Calculated properties

revPBE predicts that Ge4SnSiN8 in R3m, rhombohedral (+1% biaxial strain in the (0001) plane) has a directional harmonic mean hole mass ⟨1/mh*⟩⁻¹ of 0.762 m_e, an energy difference ΔE with respect to the unstrained lattice of 3.326 meV/atom and a mean biaxial stress (tension positive) of 4.914 GPa.

DFT (PBEsol) predicts that Ca4PSbO in I4mm, tetragonal (+1.6% biaxial strain in the (001) plane, other dimensions held) has a me* of 0.26 m_e.

PBE+D3(BJ) predicts that Zn3P2 in Pn-3m, cubic has a volume per atom of 18.0 Å^3/atom. When Zn3P2 (P42/nmc) is measured, the volume is 18.59 Å³/atom (diffraction).

r²SCAN+D3(BJ) gives Al2Ga6TeSe7 in P3m1, trigonal (+1% biaxial strain in the (10-10) plane) a me* of 0.49 m_e.

DFT-LDA gives WGa3In3O12 in R3, rhombohedral (remark: doubtful: it includes the strain energy of another functional's geometry) a formation energy from the elements of -2.05 eV atom⁻¹.

SevenNet-l3i5 (machine-learned potential) gives InAl2GaN3Sb in P1 a formation energy from the elements of -0.29 eV atom⁻¹.

rev-vdW-DF2 predicts that WMoSTe3 in Pmc21 (+2% biaxial strain in the (001) plane) has a unit cell dimension a of 3.506 Å, a b of 6.062 Å, a cell length c of 13.83 Å, a theoretical density of 7.851 g/cm3, a mean nearest-neighbour distance of 2.587 Å and a smallest first-neighbour distance of tellurium of 2.725 Å.

WC predicts that ordered AlAs0.2Sb0.8 in R3m, rhombohedral has a volume per atom of 28.3 Å^3/atom.

DFT (PBE) gives HfZrS4 in I-4m2 a Hill shear modulus of 30.31 GPa, a polycrystalline Young's modulus (Hill) of 76.50 GPa, a C11 of 199.0 GPa, a C12 of 38.32 GPa and a C13 of 23.88 GPa.

PET-OMat-S (machine-learned potential) gives MnWB8 in P2/m, monoclinic (remark: without LO-TO splitting) a highest Γ-point phonon frequency of 940 cm^-1.

r2SCAN meta-GGA gives Ti2Zr3HfN6 in Amm2, orthorhombic (+1.5% biaxial strain in the (001) plane) a maximum distance from N to its first-shell neighbors of 2.351 Å and an out-of-plane strain normal to (001) of -0.704 %.

DFT (PBEsol) predicts that Ag8O3S in P-42m (remark: doubtful: the gap is so narrow that the bands may be inverted) has a directional harmonic mean hole mass ⟨1/mh*⟩⁻¹ of 0.433 m_e.

DFT (PBEsol) predicts that TiZrBa2O6 in P4/mmm, tetragonal (+3% biaxial strain in the (001) plane) has a unit cell dimension a of 4.229 Å, a cell length c of 8.013 Å, a theoretical density of 5.908 g/cm3, a mean nearest-neighbour distance of 2.199 Å, a smallest first-neighbour distance of titanium of 1.910 Å and a maximum distance from Ti to its first-shell neighbors of 2.114 Å.

AM05 gives TiGeSiO6 in P2, monoclinic (-3% biaxial strain in the (001) plane) a calculated smallest direct gap of 4.255 eV.

PBE+U predicts that Fe3Na3TeO8 in C2/m, monoclinic has a magnetic moment of 0.87 Bohr magnetons per atom.

rev-vdW-DF2 predicts that MoTaTe4 in P-6m2, hexagonal (+1.2% biaxial strain in the (0001) plane) has a unit cell dimension a of 3.649 Å, a cell length c of 13.78 Å, a theoretical density of 8.231 g/cm3, a mean nearest-neighbour distance of 2.776 Å, a smallest first-neighbour distance of tantalum of 2.798 Å and a maximum distance from Ta to its first-shell neighbors of 2.798 Å.

HSE06@PBE predicts that In2GaPAs2 in P-4m2 has a calculated bandgap energy of 0.77 eV.

B3LYP gives Al2AsBi in P-4m2, tetragonal (on the lattice of Al2AsSb) a calculated smallest direct gap of 1.292 eV.

r2SCAN meta-GGA predicts that ordered In0.8Al0.2As in I-4m2, tetragonal has a volume per atom of 27.3 Å^3/atom.

DFT-LDA gives ordered NiSi0.25Ge0.75 in P21/m, monoclinic (+1.6% biaxial strain in the (010) plane) a unit cell dimension a of 5.330 Å, a b of 3.289 Å, a cell length c of 11.48 Å, a theoretical density of 7.935 g/cm3, a mean nearest-neighbour distance of 2.296 Å and a smallest first-neighbour distance of nickel of 2.263 Å.

DFT (PBE) predicts that rhombohedral NbKO3 has a volume per atom of 13.4 Å^3/atom. Measurements on NbKO3 (P4mm) find a volume of 12.98 Å³/atom (diffraction).

PET-OMAD-S (machine-learned potential) gives In5P2AsN2 in Cm, monoclinic a ΘD (elastic) of 294.2 K.

MACE-MPA-0+D3(BJ) (machine-learned potential) predicts that H2CdO2 in P-3m1 (+1% biaxial strain in the (0001) plane) has a volume per atom of 10.2 Å^3/atom. In the lab, unstrained H2CdO2 (Cm) shows a volume of 9.85 Å³/atom (diffraction).

PBE+D3(BJ) predicts that VSn2S6 in P-3m1 (+1% biaxial strain in the (0001) plane) has a magnetic moment of 0.11 Bohr magnetons per atom.

DFT (PBEsol) predicts that GaIn2Lu in P4/mmm, tetragonal has a bulk modulus B of 68 GPa.

HSE06 hybrid DFT predicts that AlIn2N3 in Immm, orthorhombic has a calculated bandgap energy of 2.00 eV.

PBE+U+D3(BJ) gives β-Cu2P2O7 (-1% biaxial strain in the (100) plane) (remark: not the ground state) a magnetic moment of 0.18 Bohr magnetons per atom.

DFT (PBE) gives Ba3WS6 in Fm-3m a formation energy from the elements of -1.26 eV atom⁻¹.

DFT (PBEsol) predicts that AgZr2C in P63/mmc, hexagonal (-1% biaxial strain in the (0001) plane) has an out-of-plane strain normal to (0001) of 0.731 %.

DFT (PBE) gives MoTiN2 in P-6, hexagonal (+2% uniaxial strain along [11-20], other dimensions held) (remark: doubtful) a D(E) averaged from about 0.4 eV below to about 0.4 eV above EF of 0.248 states/eV per atom.

HSE06 hybrid DFT gives a 2D sheet of PtTe2 a valence band maximum below the vacuum level of 5.14 eV.

PBE+D3 predicts that kesterite-type SnHgCu2S4 (remark: doubtful: it includes the strain energy of another functional's geometry) has a relative energy vs. the I-42m polymorph of 1.80 meV/atom.